First-principles data

Q: What does HSE06+BSE give for TiCa2O4 [Pbam, #55]?
A: The exciton binding energy (lowest direct state) is 0.948 eV, the energy of the lowest optically active exciton is 3.607 eV and the BSE refractive index at 589 nm is 2.152.

Q: What does HSE06+BSE give for K2MgZnF6 [Fm-3m]?
A: The exciton binding energy (lowest direct state) is 2.146 eV and the BSE refractive index at 589 nm is 1.496.

Q: What does HSE06+BSE give for Al2GaN3 [I4/mmm, #139] ((001)-plane biaxial strain: +1.6%, cell clamped out of plane)?
A: The exciton binding energy (lowest direct state) is 0.299 eV, the energy of the lowest optically active exciton is 4.249 eV and the BSE refractive index at 589 nm is 2.410.
Experimentally, Al2GaN3 (alloy, P63mc) has a refractive index of 2.176 (film, in the basal plane, prism coupling at 632.8 nm).

Q: What does HSE06+BSE give for Na4H2O2BrCl [Pm, #6] (uniaxially strained by -1% along [010])?
A: The exciton binding energy (lowest direct state) is 0.800 eV, the energy of the lowest optically active exciton is 4.028 eV and the BSE refractive index at 589 nm is 1.767.

Q: What does G0W0+BSE give for CaLiCO3F [P-6m2, #187]?
A: The exciton binding energy (lowest direct state) is 1.913 eV and the BSE refractive index at 589 nm is 1.573.

Q: What does HSE06+BSE give for Rb2FCl [R-3m] (on the lattice of Cs2FCl)?
A: The exciton binding energy (lowest direct state) is 1.331 eV, the energy of the lowest optically active exciton is 4.382 eV and the BSE refractive index at 589 nm is 1.589.

Task: estimate the HSE06+BSE result for MgO.
Answer: exciton binding energy (lowest direct state) 0.615 eV, energy of the lowest optically active exciton 5.979 eV and BSE refractive index at 589 nm 1.774
In experiments on it, the exciton binding energy is 0.089 eV and the refractive index is 1.736 (mean index).

Task: estimate the HSE06+BSE result for KLi6AsO6 [R-3m].
Answer: exciton binding energy (lowest direct state) 1.047 eV and BSE refractive index at 589 nm 1.828